DFT results

## AlGa2In3N6 (Cm, no. 8)
PBE results
remark: doubtful: it includes the strain energy of another functional's geometry
enthalpy of formation: -0.24 eV per atom

## Hg2AgAu (Pmm2, no. 25), biaxially strained by -2.25% in the (001) plane, cell otherwise fixed
vdW-DF-cx results
Fermi-level density of states: 0.316 states/eV per atom

## AuAg2Sb (P-6m2)
MACE-MPA-0 (machine-learned potential) results
enthalpy of formation: 0.11 eV per atom

## Bi2Pt8Te (P4/mmm, no. 123)
PBEsol results
enthalpy of formation: -0.03 eV per atom

## Mo (Im-3m)
PBEsol results
cell volume per atom: 15.3 A^3/atom
experimental value: volume = 15.58 Å³/atom (diffraction)

## GaIn2As3 (P3m1, no. 156), cell parameters taken from In2GaP3
MACE-MPA-0 (machine-learned potential) results
VRH shear modulus G: 21.50 GPa
Young's modulus (Voigt–Reuss–Hill average): 59.57 GPa
single-crystal elastic constant C11: 124.4 GPa
single-crystal elastic constant C12: 69.25 GPa
single-crystal elastic constant C13: 62.55 GPa
single-crystal elastic constant C33: 140.6 GPa

## MoWS4, 2D slab, cell parameters taken from WMoSe4
PBEsol results
remark: without LO-TO splitting
highest-frequency Γ mode without LO–TO splitting: 438 cm⁻¹

## ZrCe2O6 (P-3m1, no. 164)
LDA results
remark: doubtful
conduction-band effective mass: 4.12 m_e

## Ta2Se5 (Pmmn, no. 59)
PBEsol results
cell volume per atom: 31.0 A^3/atom

## Ti4CN3 (C2/m)
GFN1-xTB (tight binding) results
B0: 243 GPa

## CoFeMn (I4mm, no. 107), -1% [100] uniaxial strain
PBEsol results
remark: doubtful
lattice parameter c: 8.570 Å

## Sn2CdCa (P4/mmm, no. 123), biaxially strained by +2.4% in the (001) plane, cell otherwise fixed
LDA results
N(E) within ~0.2 eV of EF: 0.428 states/eV per atom

## RbLaPb2O6 (P4/mmm)
PBEsol results
theoretical Eg: 0.00 eV

## SnHgPb3S5 (I4mm, no. 107)
HSEsol results
theoretical Eg: 0.00 eV

## InTe (P63/mmc, no. 194), 2 GPa
PET-OMat-S+D3(BJ) (machine-learned potential) results
single-crystal elastic constant C44: 4.53 GPa

## MoWSe4, 2D slab, uniaxially strained in-plane by +3.6%, normal to a shortest lattice vector
GFN1-xTB (tight binding) results
E_strain: 10.54 meV/atom
uniaxial stress (tension positive): 2.820 N/m

## MgSnO3 (R-3), on the lattice of MgTiO3
rigid-ion Morse (force field) results
frequency of the lowest Γ-point optical mode (negative values denote imaginary frequencies): 180.4 cm⁻¹

## CoZn2O3 (Cmc21), spins alternating (001) planes
PBE results
magnetization M: 0.00 Bohr magnetons per atom

## SnGe2S3 (P3m1, no. 156)
PBE results
remark: without LO-TO splitting
highest-frequency Γ mode without LO–TO splitting: 256 cm⁻¹

## BiSbSeTe2, sheet, +3.2% uniaxial strain in its plane, at right angles to a shortest lattice vector, other dimensions held
PBE results
frequency of the lowest Γ-point optical mode (negative values denote imaginary frequencies): 36.67 cm⁻¹

## LiNbO3-type SnMnO3
PBEsol results
remark: not the ground state
magnetization M: 0.99 Bohr magnetons per atom

## CuInSe2 (I41/amd)
PET-OMAD-S (machine-learned potential) results
enthalpy of formation: -0.24 eV per atom
experimental value: CuInSe2 (I-42d): formation enthalpy = -200 kJ/mol

## Al2SeS (P-6m2, no. 187), -2.4% (0001) biaxial strain
GW (G0W0 from PBE) results
theoretical Eg: 2.33 eV

## Cd2Au3 (C2/m, no. 12), -1% [010] uniaxial strain
PBEsol results
cell volume per atom: 17.9 A^3/atom